Computed values

Task: estimate the PBEsol result for CoFeNi (P3m1).
Answer: V/N 11 Å³ per atom

Q: What does PBE give for Ge2HfPt(100) (Pmn2_1) (5.8 Å film) (remark: doubtful)?
A: The near-Fermi-level density of states (DOS, window half-width ≈ 0.2 eV) is 0.291 states/eV per atom.

Q: What does LDA give for TaC (P63mc)?
A: The calculated E_gap is 0.0 eV.

Q: What does LDA give for a neutral sulfur vacancy defect (Vac_S) (site 2 of 2) in GeSSe (P3m1) (24-atom cell, from the pure elements) (remark: doubtful: it includes the strain energy of another functional's geometry)?
A: The defect formation energy is 1.5 eV.

Task: estimate the MACE-MPA-0+D3(BJ) (machine-learned potential) result for CaHLiO4Si (P2_1).
Answer: bulk modulus 82 GPa

Task: estimate the MACE-MPA-0 (machine-learned potential) result for Fe3Ni2 (R-3m) (remark: without LO-TO splitting).
Answer: highest Γ-point phonon frequency 238 cm^-1

Q: What does PBEsol give for AsCeGaNi2(100) (I4mm) (8.1 Å film)?
A: The average distance from each atom to its closest neighbor is 2.427 angstrom, the height difference between the highest and lowest nuclei in the film is 6.683 angstrom and the minimum distance between any two atoms is 2.310 angstrom.

Task: estimate the LDA result for the (100) surface of BaCu2As2 (I4/mmm) (10.5 Å film).
Answer: near-Fermi-level density of states (DOS, window half-width ≈ 0.2 eV) 0.525 states/eV per atom

Q: What does PBE give for the (11-20) surface of Si3GeSn2 (P3m1) (6.3 Å film, hydrogen-capped)?
A: The calculated smallest direct gap is 1.502 eV.

Q: What does r2SCAN give for CuNiO4(110) (Imma) (7.9 Å film)?
A: The largest local magnetic moment (spin contribution) is 0.469 μ_B.

Task: estimate the PBE result for Hg substituting for Ga (site 1 of 2) in In3Ga2AlP6 (P3m1) (1 in 6) (remark: doubtful).
Answer: total magnetization of the cell 0.333 μ_B and largest local magnetic moment (spin contribution) 0.035 μ_B

Q: What does rev-vdW-DF2 give for a neutral C interstitial in Hf2ZrNbN4 (Cmmm) (32-atom cell, from the pure elements) (remark: doubtful: it includes the strain energy of another functional's geometry)?
A: The defect formation energy is 6.4 eV.

Q: What does r2SCAN give for the (10-10) surface of Mo3CP2 (R32) (6.2 Å film)?
A: The near-Fermi-level density of states (DOS, window half-width ≈ 0.2 eV) is 0.589 states/eV per atom.

Q: What does HSE06 give for the (10-10) surface of wurtzite InAs (P63mc) (3.8 Å film)?
A: The CBM depth below vacuum is 3.5 eV.
As measured, InAs (zincblende, F-43m) has an electron affinity of 4.9 eV (298 K).

Task: estimate the PBE result for Ge3O8Ti (Immm).
Answer: theoretical density 5.439 g/cc, average distance from each atom to its closest neighbor 1.911 angstrom, unit-cell parameter a 5.868 angstrom, unit-cell parameter b 6.384 angstrom, lattice constant c 6.418 angstrom and average distance from Ge to its 6 nearest neighbors 1.925 angstrom

Q: What does PBEsol give for C2TaTi (R-3m)?
A: The near-Fermi-level density of states (DOS, window half-width ≈ 0.4 eV) is 0.291 states/eV per atom.

Q: What does r2SCAN+D3(BJ) give for Al substituting for Sn in SnPtS2Se2 (P3m1) (1 in 4)?
A: The ΔE_sub is -0.9 eV.

Q: What does HSE06 give for a two-dimensional (2D) nanosheet of BrCrS (Pmmn) (1 layer)?
A: The calculated E_gap is 1.9 eV.
Experiment gives BrCrS (Pmmn) an optical gap of 1.33 eV (film, 2 layers, 4 K, micro-photoluminescence).

Q: What does PBE0 give for As2Ga5P3(11-20) (R3m) (4.0 Å film)?
A: The CBM depth below vacuum is 3.1 eV.

Task: estimate the PBEsol result for Al2O6ScY (R3).
Answer: V/N 11 Å³ per atom

Task: estimate the PBEsol result for As2Cu4Sr (R-3m).
Answer: near-Fermi-level density of states (DOS, window half-width ≈ 0.4 eV) 0.240 states/eV per atom

Q: What does PBEsol give for a substitutional antimony impurity at the germanium site (Sb_Ge) in Al3GePd4 (R3) (1 in 4) (remark: doubtful)?
A: The near-Fermi-level density of states (DOS, window half-width ≈ 0.4 eV) is 0.264 states/eV per atom.

Task: estimate the HSE06 result for neutral selenium on the sulfur site (Se_S) in a sheet of HfSSe (36-atom cell).
Answer: calculated max. energy gap near EF 1.385 eV and calculated gap between the highest occupied and lowest unoccupied levels 1.385 eV

Q: What does AM05 give for B1 CV(001) (12.3 Å film)?
A: The near-Fermi-level density of states (DOS, window half-width ≈ 0.2 eV) is 0.539 states/eV per atom.

Task: estimate the PBE result for C5NbTa4(100) (C2/m) (18.3 Å film).
Answer: surface energy per unit area 3.3 J/m²

Task: estimate the PBE result for ThCr2Si2-type As2CeNi2.
Answer: magnetic moment per atom 0.2 μB per atom

Task: estimate the PBE result for BaCdOSe (Pm).
Answer: mh* (harmonic average over directions) 0.367 m₀

Q: What does PBE give for In substituting for W in WMoS2Te2 (P3m1) (1 in 4) (remark: doubtful: it includes the strain energy of another functional's geometry)?
A: The ΔE_sub is 3.2 eV.

Q: What does HSE03 give for Pb substituting for Ga (site 1 of 2) in Ga2AlN3 (P63mc) (1 in 12)?
A: The calculated max. energy gap near EF is 1.359 eV, the calculated gap between the highest occupied and lowest unoccupied levels is 0.483 eV, the total magnetization of the cell is 1 μ_B and the largest local magnetic moment (spin contribution) is 0.209 μ_B.
In the lab, Ga2AlN3 (alloy, P63mc) shows a band gap of 4.09 eV (film, photoluminescence peak).

Q: What does PBE give for a (001)-oriented slab of LuS (about 11 Å thick, with Zr for the outermost Lu)?
A: The near-Fermi-level density of states (DOS, window half-width ≈ 0.2 eV) is 0.532 states/eV per atom.

Q: What does PBEsol give for MgO4Zn3(010) (Cm) (6.5 Å film)?
A: The average distance from each atom to its closest neighbor is 1.903 angstrom, the height difference between the highest and lowest nuclei in the film is 5.013 angstrom and the minimum distance between any two atoms is 1.861 angstrom.

Task: estimate the PBE+D3(BJ) result for a two-dimensional (2D) nanosheet of BiS3Sb (Pnma) (2 layers).
Answer: average distance from each atom to its closest neighbor 2.585 angstrom, distance between the outermost atomic planes 10.51 angstrom and average interlayer spacing 5.636 angstrom